Simulation summary

compound; symmetry; measured; functional; remark; result
Hf5Sn2Se12; No. 166; -; r²SCAN+rVV10; -; theoretical band gap 0.10 eV
RbSr2InBr6; No. 31; -; r²SCAN+rVV10; -; net moment 0.00 μB per atom
SiPS2; No. 10; -; r²SCAN+rVV10; -; volume 22.2 Å³ per atom
RbNaVSe3; No. 15; -; r²SCAN+rVV10; the magnetic order is undecided; "largest atomic moment 1.10 μB; magnetisation 0.07 T; lead of parallel spins over the best other order 0.0 meV per magnetic atom"
BiCdO2Br; P21/m; -; DFT (r2SCAN); -; volume 20.3 Å³ per atom
SrO; No. 194; SrO (Fm-3m): band gap 5.7 eV; hybrid DFT (HSE06); -; theoretical band gap 4.54 eV
RbCr2HTe2; No. 123; -; r²SCAN+rVV10; -; "largest atomic moment 2.92 μB; magnetisation 0.00 T; size of the spin polarisation at Fermi level 0.0 %; lead of parallel spins over the best other order -99 meV per magnetic atom"
SrMgZnP2; P3m1; -; LAK; -; net moment 0.00 μB per atom
Nb7Rh; No. 140; -; DFT-PBE; -; energy of formation 0.01 eV per atom
Y2B3C5; No. 26; -; DFT-PBE; -; energy of formation -0.38 eV per atom
NaVO3; No. 80; -; r²SCAN+U; -; net moment 0.00 μB per atom
Li5AsTe; No. 166; -; r²SCAN+rVV10; -; net moment 0.00 μB per atom
In3NbTe4; No. 217; -; DFT (r2SCAN); -; net moment 0.00 μB per atom
Ba4Pb3O10; I4/mmm; -; DFT (r2SCAN); -; "density 7.84 g/cm³; energy above competing phases 10 meV/atom; cohesive energy 4.68 eV/atom; states at Fermi level 0.02 per eV per atom"
BaU2Po6; No. 71; -; DFT-PBE; -; "largest atomic moment 2.42 μB; magnetisation 0.00 T; size of the spin polarisation at Fermi level 0.0 %; lead of parallel spins over the best other order -6 meV per magnetic atom"
Sr2MnScO6; Fm-3m; -; DFT (r2SCAN); -; energy of formation -2.89 eV per atom